compound & symmetry & method & volume [Å³/atom] & expt. \\
\hline
CsCuCd2Te3 & Ama2 & r2SCAN+rVV10 & 34 & - \\
trigonal In4Sn & P3m1 & DFT-PBEsol & 26 & - \\
tetragonal LiMgPS4 & I-4 & DFT-PBEsol & 22 & - \\
PbSnOF2 & C2/m & r2SCAN+rVV10 & 19 & - \\
K2Pd(CN)4 & P-1 & DFT-HSE06 & 23 & K2Pd(CN)4 (P21/c): volume = 20.44 Å³/atom (diffraction) \\
cubic Ca2H6Ir & Fm-3m & DFT-r2SCAN & 10 & - \\
orthorhombic AgLiNa2Te2 & Ibam & r2SCAN+rVV10 & 27 & - \\
monoclinic B2F7Rb & Pc & r2SCAN+rVV10 & 14 & - \\
Heusler BiPd2Y & - & r2SCAN+rVV10 & 20 & - \\
trigonal AsCsO6Te & P312 & DFT-r2SCAN & 17 & - \\
rhombohedral Li5O24Ta7Zn4 & R3 & DFT-r2SCAN & 11 & - \\
monoclinic Br4NbS4V & C2 & r2SCAN+rVV10 & 24 & - \\
hexagonal AuRbTe & P-6m2 & r2SCAN+rVV10 & 33 & AuRbTe (P63/mmc): volume = 32.81 Å³/atom (diffraction) \\
Rb2AuScI6 & Fm-3m & r2SCAN+rVV10 & 40 & - \\
triclinic Ge2H2S5 & P-1 & r2SCAN+rVV10 & 21 & - \\
hexagonal Cl13Li4Na3Zn3 & P63 & DFT-PBEsol & 23 & - \\
hexagonal AlC3Mo2Ti2 & P63/mmc & DFT-r2SCAN & 12 & - \\
hexagonal Cd3Li2Sr & P6/mmm & DFT-r2SCAN & 24 & - \\
double perovskite NbO6ScSr2 & P21/c & DFT-r2SCAN & 13 & - \\
alpha-quartz-type AsGaO4 & - & DFT-HSE06 & 14 & volume = 13.61 Å³/atom (173 K, diffraction) \\
tetragonal ClCrS & I41md & r2SCAN+rVV10 & 20 & - \\
orthorhombic O4RhV & Cmmm & DFT-r2SCAN & 10 & - \\
hexagonal Ca3Cu5Lu6Si5 & P-6m2 & DFT-r2SCAN & 23 & - \\
orthorhombic CdCs2Te2 & Ibam & r2SCAN+rVV10 & 45 & - \\
rhombohedral As2MgPb2 & R-3m & r2SCAN+rVV10 & 26 & - \\
rhombohedral AgF6Hg2Sb & R-3 & r2SCAN+rVV10 & 16 & - \\
Hf2SnB2 & R-3m & DFT-r2SCAN & 15 & - \\
rhombohedral InSbTe2 & R-3m & DFT-r2SCAN & 32 & - \\
rhombohedral AgCuPt2 & R-3m & DFT-PBEsol & 15 & - \\
Na2Li4S3 & Amm2 & r2SCAN+rVV10 & 16 & - \\
monoclinic Ca2Ga2MgN4 & Cm & DFT-r2SCAN & 13 & - \\
trigonal AgF6Hg2Nb & P-31m & vdW-DF3-opt2 & 16 & - \\